First-principles data

omega-phase titanium was studied in MEAM (force field), where its energy relative to the hcp structure equals 143.6 meV/atom. VWC (Pmn21) (+1.6% uniaxial strain along [100], other dimensions held) was studied in MACE-MPA-0 (machine-learned potential), where its energy relative to the unstrained cell equals 4.151 meV/atom and its uniaxial stress, positive in tension equals 7.002 GPa. A 2D slab of CuSnO$_{2}$ (+2% uniaxial strain along the shortest lattice vector) was studied in PBE+D3(BJ)+U, where its work function equals 5.31 eV. Within PET-OMat-S+D3(BJ) (machine-learned potential), zinc germanium nitride (P3m1, #156) (under biaxial strain of +2.25% in the (0001) plane) (remark: without LO-TO splitting) is found to have a highest zone-center phonon frequency of 732 cm⁻¹. In experiments on unstrained ZnGeN2 (Pna21), the highest zone-centre phonon is 785.9 cm⁻¹ (single crystal, polarized micro-Raman). L12 Pd$_{3}$Au (Pm$\bar{3}$m, #221) (under biaxial strain of -1% in the (110) plane) was studied in DFT-r2SCAN (remark: without LO-TO splitting), where its highest zone-center phonon frequency equals 204 cm⁻¹. Within TPSS, Pt$_{4}$SiPb$_{3}$ (Pm, #6) (at the lattice parameters of Pt$_{4}$SiGe$_{3}$) is found to have a density of states within about 0.2 eV of the Fermi level of 0.211 states/eV per atom. BAl$_{2}$AsSb$_{2}$ (P3m1, #156) was studied in AM05, where its formation energy equals 0.10 eV per atom. Within DFT-PBEsol, ordered Sn$_{0.5}$Ge$_{0.25}$Si$_{0.25}$ (Pmm2, #25) (under biaxial strain of -1.5% in the (001) plane) is found to have a lattice constant a of 4.166 Å, a lattice constant b of 4.221 Å, a lattice constant c of 6.168 Å, a density of 5.176 g/cm³, a mean distance to the nearest neighbour of 2.534 Å and a shortest distance from Sn to its first shell of neighbours of 2.584 Å. Within DFT-PBE, Y$_{2}$Ga$_{2}$AlInN$_{6}$ (P1, #1) (under biaxial strain of +0.8% in the (001) plane) is found to have a calculated smallest direct gap of 2.141 eV. Hf$_{2}$TiC$_{3}$ (P$\bar{3}$m1, #164) was studied in DFT-PBEsol, where its volume equals 11.5 Å³ per atom. Within DFT-HSE06, TiV$_{2}$NbO$_{8}$ (C2/m, #12) is found to have a largest spin moment on one atom of 1.208 μB. Mn$_{3}$CuO$_{4}$ (R$\bar{3}$m, #166) was studied in SCAN, where its net magnetic moment equals 1.75 μB per atom.